Calculated properties

## CN2Nb3 [Pmmn], -3% (001) biaxial strain
SCAN results
density of states within about 0.4 eV of the Fermi level: 0.431 states/eV per atom
energy relative to the unstrained cell: 33.29 meV/atom
mean in-plane stress, positive in tension: -16.46 GPa

## lanthanum iron phosphide LaFe4P12 [Im-3], -2.4% axial strain along [111] at fixed cross-section
RPBE results
density of states within about 0.4 eV of the Fermi level: 0.297 states/eV per atom

## Pb2RuNbO6 [P4/mbm]
DFT-r2SCAN results
density of states within about 0.4 eV of the Fermi level: 0.254 states/eV per atom
spin polarisation near the Fermi level: -76.11 %
largest spin moment on one atom: 0.847 μB

## niobium tungsten molybdenum selenide NbW2MoSe8 [Imm2], +0.75% (010) biaxial strain
DFT-r2SCAN results
remark: doubtful
density of states within about 0.4 eV of the Fermi level: 0.262 states/eV per atom

## YMn6Sn6 intermetallic [P6/mmm], at the lattice parameters of ZrMn6Sn6
DFT-PBEsol results
remark: doubtful: the average over energy may be far from the value at the Fermi level itself, and can even change the other way
density of states within about 0.4 eV of the Fermi level: 0.556 states/eV per atom
spin polarisation near the Fermi level: -7.07 %

## Cu4Ga4S3Se5 [P3m1]
optB86b-vdW results
density of states within about 0.4 eV of the Fermi level: 0.419 states/eV per atom

## BN2Sc [P-62m]
rSCAN results
density of states within about 0.4 eV of the Fermi level: 0.213 states/eV per atom

## L12 MnPt3 [Pm-3m], FM ordering
DFT-PBE results
density of states within about 0.4 eV of the Fermi level: 0.815 states/eV per atom
spin polarisation near the Fermi level: 29.45 %
largest spin moment on one atom: 3.811 μB
experiment: MnPt3 (Pm-3m): ordered moment 3.6 μB (for Mn, 77 K, neutron diffraction with magnetization)

## BC5Hf3Ta3 [Cm], -1.6% (001) biaxial strain
DFT-PBE results
density of states within about 0.4 eV of the Fermi level: 0.264 states/eV per atom

## IrCo2 intermetallic [I4/mcm]
DFT (LDA) results
density of states within about 0.4 eV of the Fermi level: 1.402 states/eV per atom
spin polarisation near the Fermi level: -35.09 %
largest spin moment on one atom: 1.731 μB

## titanium niobium nickel silicide Ti5Nb2NiSi8 [Pm], +2% (001) biaxial strain
DFT-PBEsol results
density of states within about 0.4 eV of the Fermi level: 0.502 states/eV per atom
energy relative to the unstrained cell: 8.145 meV/atom
mean in-plane stress, positive in tension: 4.296 GPa

## Ta2NbP3 [P-62c]
DFT-PBEsol results
density of states within about 0.4 eV of the Fermi level: 0.373 states/eV per atom
shear modulus (Hill average): 53.94 GPa
Young's modulus (Hill average): 146.0 GPa
elastic constant C11: 205.7 GPa
elastic constant C12: 142.9 GPa
elastic constant C13: 130.9 GPa

## MnFePd intermetallic [Fmm2]
DFT-PBE results
density of states within about 0.4 eV of the Fermi level: 1.298 states/eV per atom
largest spin moment on one atom: 2.756 μB

## W3ReS4Se4 [P3m1]
GFN1-xTB (tight binding) results
density of states within about 0.4 eV of the Fermi level: 0.272 states/eV per atom

## WCuAl4 [Cmme]
DFT-PBEsol results
density of states within about 0.4 eV of the Fermi level: 0.518 states/eV per atom

## AlC2Ta3 MAX phase, +1% uniaxial deformation along [0001]
DFT-PBE results
density of states within about 0.4 eV of the Fermi level: 0.185 states/eV per atom

## MnFePtPd [Pmmm], at 5 GPa
DFT-PBEsol results
density of states within about 0.4 eV of the Fermi level: 0.815 states/eV per atom
largest spin moment on one atom: 3.341 μB

## hafnium titanium nitride Hf2Ti5N7 [C2/m], C2/m-type order, 43% pairs of dissimilar atoms
DFT-r2SCAN results
density of states within about 0.4 eV of the Fermi level: 0.375 states/eV per atom
energy relative to the C2/m order with 52% unlike pairs: -7.271 meV/atom

## cobalt nickel silicide Co3NiSi8 [Cmmm], -1.5% (001) biaxial strain
DFT-PBEsol results
density of states within about 0.4 eV of the Fermi level: 0.265 states/eV per atom
energy relative to the unstrained cell: 5.930 meV/atom
mean in-plane stress, positive in tension: -5.084 GPa

## Ge5Si2Sn5 [Cm]
PBE+D3(BJ) results
density of states within about 0.4 eV of the Fermi level: 0.104 states/eV per atom

## GeSiSn2Te8 [Pmmm]
DFT-PBEsol results
density of states within about 0.4 eV of the Fermi level: 0.799 states/eV per atom

## TaCo3 intermetallic [R-3m], under an applied pressure of 5 GPa
DFT-PBEsol results
density of states within about 0.4 eV of the Fermi level: 1.050 states/eV per atom

## RuAl2 intermetallic [Pmmn]
DFT-PBEsol results
density of states within about 0.4 eV of the Fermi level: 0.407 states/eV per atom

## Co2Ni3Si10 [Immm], +1.6% uniaxial strain along [010]
optB88-vdW results
density of states within about 0.4 eV of the Fermi level: 0.172 states/eV per atom

## CaHfFe4 [P-6m2], spins ferromagnetic
DFT-PBEsol results
density of states within about 0.4 eV of the Fermi level: 0.999 states/eV per atom
spin polarisation near the Fermi level: -3.04 %
largest spin moment on one atom: 1.659 μB

## Zr4Al3C6 [P63/mmc], +1.5% uniaxial strain along [0001]
DFT (LDA) results
density of states within about 0.4 eV of the Fermi level: 0.099 states/eV per atom

## hafnium vanadium oxide HfVO4 [Pc], -0.75% (010) biaxial strain
DFT-PBEsol results
density of states within about 0.4 eV of the Fermi level: 0.348 states/eV per atom
spin polarisation near the Fermi level: 97.26 %
largest spin moment on one atom: 0.747 μB
energy relative to the unstrained cell: 1.192 meV/atom
mean in-plane stress, positive in tension: -2.481 GPa

## C2Mo3N4Ti3 [P-3m1], sheared by +2.4% between the [11-20] and [1-100] axes
DFT-PBE results
density of states within about 0.4 eV of the Fermi level: 0.459 states/eV per atom

## α-Bi2Rh
DFT-r2SCAN results
density of states within about 0.4 eV of the Fermi level: 0.314 states/eV per atom

## Ti3V2Ge3 [P63/mcm], +0.8% uniaxial strain along [0001]
LDA (VWN) results
density of states within about 0.4 eV of the Fermi level: 0.770 states/eV per atom

## TaAl5 intermetallic [R-3c], +0.75% uniaxial deformation along [0001]
DFT (LDA) results
density of states within about 0.4 eV of the Fermi level: 0.279 states/eV per atom
uniaxial stress, positive in tension: 1.821 GPa

## Pd3Cd7 intermetallic [Im-3m]
DFT-PBEsol results
density of states within about 0.4 eV of the Fermi level: 0.385 states/eV per atom